Computed values

Calculations on HfZr₂TiO₈ (space group No. 121) (under uniaxial strain of +0.5% in the [110] direction) with DFT-r2SCAN yield a mean transverse strain of -0.267 %.

Calculations on Ti₃VO₈ (space group No. 65) ((001)-plane biaxial strain: +1.2%) with DFT-PBEsol yield a net magnetic moment of 0.08 μB/atom.

Calculations on HfTiSi2 (space group P21/m) (-1.6% biaxial strain in the (001) plane) with CHGNet 0.3.0 (machine-learned potential) yield a volume of 16.0 Å³/atom.

With MEAM (force field), we obtain for CuZr (space group No. 63) (under uniaxial strain of +3% in the [001] direction) (remark: doubtful: it relaxed to a cell whose proportions differ from the given one's by over 8%) a volume of 17.7 Å³/atom.

With SevenNet-0 (machine-learned potential), we obtain for LiAgCl₂ (space group No. 31) a shear modulus (Hill average) of 5.88 GPa, a Young's modulus (Hill average) of 16.36 GPa, a Poisson's ratio (Hill average) of 0.391, a longitudinal speed of sound in a polycrystal of 3.225 km/s, a transverse speed of sound in a polycrystal of 1.366 km/s and an elastic Debye temperature of 158.4 K.

With DFT-PBE, we obtain for Ge₅Si₉ (space group No. 160) a lattice constant a of 3.935 Å, a lattice constant c of 67.42 Å, a density of 3.394 g/cm³, a mean distance to the nearest neighbour of 2.391 Å, a shortest distance from Si to its first shell of neighbours of 2.358 Å and a longest distance from Si to its first shell of neighbours of 2.430 Å.

Calculations on Ti2VMn2Zn3 (space group Amm2) with MACE-MPA-0 (machine-learned potential) yield a shear modulus (Hill average) of 47.68 GPa and a Young's modulus (Hill average) of 124.0 GPa.

With DFT-PBEsol, we obtain for Sr₂ZrSnO₆ (space group No. 225) a volume of 13.7 Å³/atom.

Calculations on AlBN2 (space group Cm) (-0.8% biaxial strain in the (100) plane) with DFT (LDA) yield an energy relative to the unstrained cell of 1.935 meV/atom and a mean in-plane stress, positive in tension of -4.399 GPa.

Calculations on Sc2InN3 (space group I4/mmm) (-1.5% biaxial strain in the (001) plane) with GW (G0W0@PBEsol) yield a calculated band gap of 1.63 eV.

With PET-OMat-S (machine-learned potential), we obtain for Ni₃Fe (space group No. 166) (under uniaxial strain of -3.6% in the [0001] direction) a volume of 10.4 Å³/atom. When unstrained Ni3Fe (Pm-3m) is measured, the volume is 11.14 Å³/atom (diffraction).

With PET-MAD-S 1.6 (machine-learned potential), we obtain for Ba₂ZrTiO₆ (space group No. 123) (remark: without LO-TO splitting) a highest zone-center phonon frequency of 688 cm-1.

With PBE+U, we obtain for Ba₂LuMn₄O₈ (space group No. 65) a net magnetic moment of 1.22 μB/atom.

Calculations on PtNiCu6 (space group P4/mmm) (+1.5% biaxial strain in the (001) plane) with DFT-PBEsol yield a volume of 11.7 Å³/atom.

With DFT-PBEsol, we obtain for TaVO5 (space group P21/m) (-1.2% biaxial strain in the (001) plane) a calculated band gap of 1.58 eV.

Calculations on GeF2 (space group P212121) (-1% biaxial strain in the (100) plane) with rev-vdW-DF2 (remark: doubtful) yield a mean electron effective mass of 1.28 m_e.